DFT results

## MnBr2 (C2/m), at 1 GPa
rev-vdW-DF2 results
lattice parameter a: 6.565 angstrom
lattice constant b: 3.790 angstrom
c-axis length: 6.058 angstrom
density ρ: 4.731 g/cc
mean nearest-neighbour (NN) spacing: 2.659 angstrom
shortest Br–neighbor distance in the first coordination shell: 2.659 angstrom
measured: MnBr2 (hexagonal, P-3m1) at ambient pressure: density = 4.39 g/cm³

## Ba3HfTi2O9 (Amm2, No. 38), +2.4% [001] uniaxial strain
r²SCAN results
lattice parameter a: 11.96 angstrom
lattice constant b: 5.797 angstrom
c-axis length: 5.970 angstrom
density ρ: 6.660 g/cc
mean nearest-neighbour (NN) spacing: 2.106 angstrom
shortest Ti–neighbor distance in the first coordination shell: 1.844 angstrom

## ScBi2GaO6 (R-3, No. 148), -3% (0001) biaxial strain
PBEsol results
lattice parameter a: 5.504 angstrom
c-axis length: 13.81 angstrom
density ρ: 8.645 g/cc
mean nearest-neighbour (NN) spacing: 2.049 angstrom
shortest O–neighbor distance in the first coordination shell: 1.963 angstrom
distance from oxygen to the furthest atom in its first coordination sphere: 2.057 angstrom

## WMoSe4 (P-6m2, No. 187), +0.5% (0001) biaxial strain
PBE+D3(BJ) results
lattice parameter a: 3.296 angstrom
c-axis length: 12.73 angstrom
density ρ: 8.258 g/cc
mean nearest-neighbour (NN) spacing: 2.535 angstrom
shortest Mo–neighbor distance in the first coordination shell: 2.531 angstrom
distance from molybdenum to the furthest atom in its first coordination sphere: 2.531 angstrom

## C54-TiSi2
PBE results
lattice parameter a: 4.806 angstrom
lattice constant b: 8.267 angstrom
c-axis length: 8.557 angstrom
density ρ: 4.065 g/cc
mean nearest-neighbour (NN) spacing: 2.541 angstrom
shortest Ti–neighbor distance in the first coordination shell: 2.556 angstrom
measured: a = 4.8, b = 8.27, c = 8.55 Å (quoted from Rosenkranz and Frommeyer, on the paper's own axes), density = 4.07 g/cm³

## B2 ScRu (Pm-3m, No. 221), +1% (111) biaxial strain
PBEsol results
lattice parameter a: 3.179 angstrom
density ρ: 7.548 g/cc
mean nearest-neighbour (NN) spacing: 2.716 angstrom
shortest Sc–neighbor distance in the first coordination shell: 2.716 angstrom
distance from scandium to the furthest atom in its first coordination sphere: 2.766 angstrom
out-of-plane strain ε_⊥ for the (111) orientation: -1.040 %
measured: unstrained ScRu (B2, Pm-3m): density = 7.4 g/cm³; unstrained ScRu (Pm-3m): a = 3.203 Å (diffraction)

## K6MnSe4 (P63mc, No. 186), (0001)-layered antiferromagnetic order
PBEsol results
lattice parameter a: 10.14 angstrom
c-axis length: 7.870 angstrom
density ρ: 2.867 g/cc
mean nearest-neighbour (NN) spacing: 2.930 angstrom
measured: K6MnSe4 (P63mc): a = 10.263, c = 7.885 Å (diffraction)

## CuAu-type MgIn, -1% (110) biaxial strain
PBE results
lattice parameter a: 3.257 angstrom
c-axis length: 4.387 angstrom
density ρ: 4.965 g/cc
mean nearest-neighbour (NN) spacing: 3.165 angstrom
shortest Mg–neighbor distance in the first coordination shell: 3.165 angstrom
distance from magnesium to the furthest atom in its first coordination sphere: 3.257 angstrom
measured: unstrained MgIn (P4/mmm): a = 3.239, c = 4.392 Å (diffraction)